Simulation summary

Al₂Nb₅C₃ (R3̄m, no. 166); SevenNet-l3i5 (machine-learned potential); V/N: 14.1 Å3/atom
AuInS3 (C2/c); DFT-PBEsol; V/N: 21.5 Å3/atom
InSc₅N₆ (Cmmm, no. 65), -1% biaxial strain in the (100) plane; DFT-PBE; V/N: 11.6 Å3/atom
ReMoSe₄ (P6̄m2, no. 187), at 6 GPa; PBE+D3(BJ); V/N: 17.8 Å3/atom
In2B5P7 (R3m); DFT-PBEsol; V/N: 14.6 Å3/atom
t-HfO₂, +2% uniaxial strain along [001]; PET-OMAD-S (machine-learned potential); V/N: 11.0 Å3/atom; vs expt.: unstrained HfO2 (P21/c): volume = 11.53 Å³/atom (diffraction)
Hg₂PH (R3m, no. 160); PET-MAD-S 1.6 (machine-learned potential); V/N: 20.5 Å3/atom
SnSeS (P1, no. 1), +0.5% biaxial strain in the (001) plane; PET-OMat-S+D3(BJ) (machine-learned potential); V/N: 24.3 Å3/atom
SnO2 (I-42d); DFT-PBEsol; V/N: 22.0 Å3/atom; vs expt.: SnO2 (P42/mnm): volume = 11.92 Å³/atom (diffraction)
ZrHfGa₂P₄F₂ (Imm2, no. 44), at 2 GPa; DFT-r2SCAN; V/N: 18.7 Å3/atom
Ti₃ZrN₄ (Pm3̄m, no. 221), +1% uniaxial strain along [001]; GFN1-xTB (tight binding); V/N: 9.5 Å3/atom
NbTaV₂O₈ (Immm, no. 71); DFT-PBE; V/N: 11.2 Å3/atom
hcp Co, +1.2% biaxial strain in the (0001) plane; PET-OMat-S (machine-learned potential); V/N: 11.0 Å3/atom; vs expt.: unstrained Co (P63/mmc): volume = 11.08 Å³/atom (diffraction)
PdNi₃Mn₄ (Im3̄m, no. 229), at 4 GPa; CHGNet 0.3.0 (machine-learned potential); V/N: 12.8 Å3/atom
B2 AgF, -2% biaxial strain in the (001) plane; PET-OMat-S (machine-learned potential); V/N: 13.6 Å3/atom; vs expt.: unstrained AgF (Fm-3m): volume = 14.89 Å³/atom (diffraction)
PbCdLa₃Ca₃ (R3̄m, no. 166); MACE-MPA-0 (machine-learned potential); V/N: 33.3 Å3/atom
NiCu₂O₄ (Imma, no. 74); PW91; V/N: 10.2 Å3/atom
NiIrSi₄ (R3̄m, no. 166); DFT-PBE; V/N: 14.5 Å3/atom
TaAs (Fm3̄m, no. 225); DFT-PBEsol; V/N: 17.7 Å3/atom
Ni₂IrCoSi₈ (R3̄m, no. 166), -1% uniaxial strain along [0001]; PET-OMAD-S (machine-learned potential); V/N: 13.4 Å3/atom
Hg4SeTe2S (Aem2); Stillinger-Weber (force field); V/N: 29.9 Å3/atom
In6PAs4Sb (Pm); DFT-r2SCAN; V/N: 29.1 Å3/atom
D022 Pd3Ta (I4/mmm); DFT-r2SCAN; V/N: 15.2 Å3/atom; vs expt.: volume = 15.01 Å³/atom (diffraction)
CdGeO₂ (P4mm, no. 99), at 1 GPa; r²SCAN+rVV10; V/N: 13.5 Å3/atom
Fe₆Ru (C2/m, no. 12), +1.5% uniaxial strain along [010]; DFT-PBEsol; V/N: 11.5 Å3/atom
Ga₃AlLi₄O₈ (P1, no. 1), -2.4% biaxial strain in the (001) plane; DFT-r2SCAN; V/N: 10.3 Å3/atom
GeS (P63mc), at 2 GPa; DFT-r2SCAN; V/N: 24.2 Å3/atom; vs expt.: GeS (Pnma) at ambient pressure: volume = 20.48 Å³/atom (diffraction)
MoBaO₂S (P4/mmm, no. 123); MACE-MPA-0 (machine-learned potential); V/N: 18.0 Å3/atom
AlGaInP₃ (Imm2, no. 44), -1% biaxial strain in the (001) plane; PBE+D3(BJ); V/N: 21.8 Å3/atom
ZrHfN₂ (P4/mmm, no. 123), -0.8% biaxial strain in the (001) plane; DFT-r2SCAN; V/N: 11.6 Å3/atom
Pd; DFT-PBEsol; V/N: 14.5 Å3/atom; vs expt.: volume = 14.75 Å³/atom (diffraction)
Si₂GeO₆ (C2, no. 5), -2% biaxial strain in the (001) plane; DFT-PBEsol; V/N: 12.6 Å3/atom